1T-VTe2 [P-3m1], free-standing 2D crystal, 4 ML by rev-vdW-DF2 → work function Φ 4.86 eV; vs observed: VTe2 (P-3m1): work function 4.7 eV (film, 1 layer, (001) face, 300 K, synchrotron photoemission)
Mn2FeNi [P4/mmm] by LDA (remark: without LO-TO splitting) → ω_max(Γ) 303 cm⁻¹
δ-WN(11-20) surface [P-6m2], thickness t = 5.7 Å by r²SCAN → DOS within ~0.2 eV of EF 0.211 states/eV per atom
rutile-type ZrO2(100) surface, thickness t = 7.4 Å by HSE06@PBE → computed Eg (direct) 5.576 eV; vs observed: bulk ZrO2 (monoclinic, P21/c): smallest direct gap 5.3 eV (electron energy loss spectroscopy)
CoNiO3 [R3c] by PBE → E_f -0.91 eV/atom
In5Sb4Bi(11-20) surface [R3m], thickness t = 4.6 Å by PBE+D3 (remark: doubtful: it includes the strain energy of another functional's geometry) → specific surface energy 0.44 J m⁻²
TaNb3O8 [Cmmm] by PBE → cell parameter a 6.985 angstrom, lattice constant b 7.004 angstrom, cell length c 5.859 angstrom, crystal density 6.809 g/cm3, average nearest-neighbour interatomic distance 2.024 angstrom, shortest interatomic distance 1.998 angstrom
2H-WSSe [P63mc], free-standing 2D crystal, 1L nanosheet by PBE+D3(BJ) (remark: doubtful) → effective mass of electrons 0.64 m_0
VMnAlC [P-6m2] by PET-OMat-S (machine-learned potential) → bulk elastic modulus 156 GPa
FeTeSe [Pmn21], (100) surface, 9.4 Å film by MS2 (remark: doubtful) → ionization energy 5.12 eV
hexagonal close-packed Re(11-20) surface, thickness t = 4.1 Å by PBEsol → work function Φ 4.50 eV; vs observed: work function 5.08 eV (single crystal, (11-20) face, clean surface, field emission)
CsICl2 [R-3m] by HSE06@PBE → computed Eg (direct) 3.546 eV